Computed values

revTPSS gives Ag1 Cu1 Hg1 S4 Sn1 in I-4, no. 82 (+2.25% biaxial strain in the (001) plane, other dimensions held) a calculated energy band gap of 0.00 eV.

HSE predicts that Mn3 Pt1 in P63/mmc, no. 194 has a calculated energy band gap of 0.00 eV. Measurements on Mn3 Pt1 (cubic L1_2, Pm-3m) find a band gap of 0 eV (metallic, no gap).

HSE predicts that H2 Hf1 Te1 in R3m, no. 160 has a calculated energy band gap of 0.82 eV.

r²SCAN gives Hg6 S1 Se5 in P3m1, no. 156 a mean atomic volume of 29.0 Å³/atom.

HISS gives Ti4ZnInO2 in P-6m2 a calculated energy band gap of 0.00 eV.

GGA-PBEsol gives omega-phase titanium (remark: without LO-TO splitting) an ω_max(Γ) of 224 cm⁻¹.

vdW-DF2 gives MoRu in Pmmn (remark: doubtful: it includes the strain energy of another functional's geometry) a formation energy per atom of 0.21 eV/atom.

SevenNet-0 (machine-learned potential) predicts that CuSiAsS in R3m (remark: without LO-TO splitting) has an ω_max(Γ) of 480 cm⁻¹.

HSE gives Al3 C2 Ga5 O8 in P1, no. 1 (remark: doubtful: it includes the strain energy of another functional's geometry) a mixing energy relative to Al4CO4 and Ga4CO4 in the Cmc21 structure of -3.594 meV/atom.

DD-r2SCANH predicts that As2 Au1 Cs4 Cu1 in C2/m, no. 12 (at 2 GPa) has a calculated energy band gap of 1.72 eV.

AM05 gives Mn1 Pb1 Rb2 S4 in I-42m, no. 121 (remark: not the ground state) a calculated energy band gap of 0.71 eV.

DFT-LDA gives Rb2AgRhF6 in Fm-3m a mean atomic volume of 15.1 Å³/atom.

HSE gives La2 Mg1 O6 Si1 in I4/m, no. 87 (-1.2% biaxial strain in the (001) plane) a calculated energy band gap of 4.73 eV.

r²SCAN predicts that 15R-SiC in R3m (at 10 GPa) has a unit-cell edge length a of 3.037 Å, a c-axis length of 37.26 Å, a ρ_calc of 3.356 g cm⁻³, a mean nearest-neighbour (NN) spacing of 1.859 Å, a shortest Si nearest-neighbour distance of 1.858 Å and a longest Si bond length in the first coordination shell of 1.868 Å. As measured, SiC (15-layer polytype, R3m) at ambient pressure has a = 3.08, c = 37.7 Å. As measured, SiC (15R, R3m) at ambient pressure has a density of 3.21 g/cm³.

r²SCAN predicts that Rh1 Sc2 Zn3 in R-3m, no. 166 has an electronic density of states near the Fermi level (within about 0.2 eV) of 0.694 states/eV per atom, an orientationally averaged unscreened plasma frequency of 4.608 eV, an intraband plasma frequency ω_p (E ∥ ab) of 4.748 eV, a c-axis Drude plasma frequency of 4.314 eV, a bulk resistivity × MFP, directional mean of 10.42 10⁻¹⁶ Ω m² and a product of resistivity and electron mean free path in the ab plane of 10.12 10⁻¹⁶ Ω m².

r²SCAN gives Ba1 Ni1 O2 S2 Sr2 in P1, no. 1 (remark: doubtful: the cell and its end members may not have kept one structure) a mixing energy relative to BaSr2NiO4 and BaSr2NiS4 in the C2/c structure of 54.84 meV/atom.

r²SCAN predicts that Cd4ZnSe2Te3 in R3m (remark: without LO-TO splitting) has an ω_max(Γ) of 215 cm⁻¹.

r2SCAN+D3(BJ) predicts that O5 Pt3 S1 in R3, no. 146 has an effective mass of electrons of 0.96 m0.

r²SCAN gives Au1 Ta2 in I4/mcm, no. 140 (on the lattice of Zr2Au) an electronic density of states near the Fermi level (within about 0.2 eV) of 0.986 states/eV per atom, an orientationally averaged unscreened plasma frequency of 3.437 eV, an intraband plasma frequency ω_p (E ∥ ab) of 2.821 eV, a c-axis Drude plasma frequency of 4.418 eV, a bulk resistivity × MFP, directional mean of 14.99 10⁻¹⁶ Ω m² and a product of resistivity and electron mean free path in the ab plane of 20.08 10⁻¹⁶ Ω m².

GGA-PBEsol predicts that Ir1 O3 Sr1 in Imma, no. 74 has an electronic density of states near the Fermi level (within about 0.2 eV) of 0.717 states/eV per atom.

M06 predicts that Ag1 Ba1 P1 in P-6m2, no. 187 (-4.5% uniaxial strain along [0001]) has a calculated energy band gap of 1.39 eV.

HSE06+D3 predicts that elemental phosphorus in R-3m, no. 166 has a unit-cell edge length a of 8.424 Å, a c-axis length of 11.18 Å, a ρ_calc of 1.796 g cm⁻³, a mean nearest-neighbour (NN) spacing of 2.177 Å, a shortest P nearest-neighbour distance of 2.177 Å and a longest P bond length in the first coordination shell of 2.178 Å. When P (cubic) is measured, the density is 1.83 g/cm³.

r²SCAN predicts that Al1 Hg3 La1 in I4mm, no. 107 (on the lattice of LaZn3Al) (remark: without LO-TO splitting) has an ω_max(Γ) of 425 cm⁻¹.

r²SCAN gives Al1 La3 O1 in Pm-3m, no. 221 (+2.25% shear strain between [110] and [001]) a wavenumber of the lowest-lying optical phonon at the Brillouin zone centre (negative if imaginary) of 89.60 cm⁻¹.